Computed values

1. Sc₆Sb₂P (P6̄2m, No. 189), In(Sb), with 25% indium: LDA (VWN) mean density of states in a window of roughly ±0.4 eV centred on EF 1.268 states/eV per atom
2. rutile MgF2 (P42/mnm): r2SCAN meta-GGA volume 10.8 Å^3/atom; vs experiment: volume = 10.87 Å³/atom (diffraction)
3. SnSiGeSe₆ (C2, No. 5): PBEsol+D3(BJ) (remark: doubtful: it includes the strain energy of another functional's geometry) ΔHf -0.17 eV atom⁻¹
4. Sc₃ZrGa₁₂ (P4/mmm, No. 123): DFT (PBEsol) mean density of states in a window of roughly ±0.4 eV centred on EF 0.359 states/eV per atom
5. ordered KTe₀.₅Se₁.₅ (P2₁/c, No. 14), (001) facet, slab thickness = 18.8 Å: r2SCAN meta-GGA calculated lowest direct band-gap energy E_dir 2.113 eV
6. ZrV₄Ru₅ (P4/mmm, No. 123): DFT (PBEsol) mean density of states in a window of roughly ±0.2 eV centred on EF 1.121 states/eV per atom, Voigt–Reuss–Hill shear modulus 85.30 GPa, VRH-averaged elastic modulus E 229.1 GPa, elastic tensor component C11 379.6 GPa, elastic tensor component C12 179.0 GPa, elastic tensor component C13 182.0 GPa
7. Sb2SSeTe, Ge substituting for Sb (site 4 of 6) in a sheet, 1 in 18: r2SCAN meta-GGA (remark: doubtful: the cells may differ in a second way, such as a distortion that only some of them made, so their differences needn't come from the stated change) cell length a 4.059 angstrom, unit-cell parameter b 21.31 angstrom, vertical distance between the top and bottom atoms 7.550 angstrom, average distance from the impurity site to the 6 nearest atoms 3.032 angstrom, relative variation of the area per atom 0.188 %
8. MnFe₂Si (Fm3̄m, No. 225), Pd(Si), 1 out of 8: r2SCAN meta-GGA substitution energy 2.90 eV